DFT results

[PET-OMat-S (machine-learned potential)] Ca2Hg2CS (space group P-6) (remark: without LO-TO splitting): maximum zone-center phonon frequency (no LO-TO splitting) = 327 cm⁻¹
[PET-MAD-S 1.6 (machine-learned potential)] ordered W0.5Mo0.5N (space group No. 187) (remark: without LO-TO splitting): maximum zone-center phonon frequency (no LO-TO splitting) = 496 cm⁻¹
[r2SCAN+rVV10] rock-salt SnAs (space group Fm-3m) (remark: without LO-TO splitting): maximum zone-center phonon frequency (no LO-TO splitting) = 94 cm⁻¹
[MACE-MPA-0 (machine-learned potential)] AuAg7InPb (space group Pm) (remark: without LO-TO splitting): maximum zone-center phonon frequency (no LO-TO splitting) = 146 cm⁻¹
[PBEsol] rutile TiO2 (space group P42/mnm), -1% uniaxial strain along [001] (remark: without LO-TO splitting): maximum zone-center phonon frequency (no LO-TO splitting) = 796 cm⁻¹ [expt.: unstrained TiO2 (rutile, P42/mnm): highest zone-centre phonon = 826 cm⁻¹ (Raman-active B2g mode)]
[PBE] hexagonal zinc sulphide, -1.5% uniaxial strain along [1-100] (remark: without LO-TO splitting): maximum zone-center phonon frequency (no LO-TO splitting) = 323 cm⁻¹ [expt.: unstrained ZnS (F-43m): highest zone-centre phonon = 277 cm⁻¹ (Raman scattering at room temperature)]
[r²SCAN] fluorite-type CoSi2 (space group Fm-3m) (remark: without LO-TO splitting): maximum zone-center phonon frequency (no LO-TO splitting) = 351 cm⁻¹
[PBE] tetrataenite (FeNi), +1% biaxial strain in the (001) plane (remark: without LO-TO splitting): maximum zone-center phonon frequency (no LO-TO splitting) = 284 cm⁻¹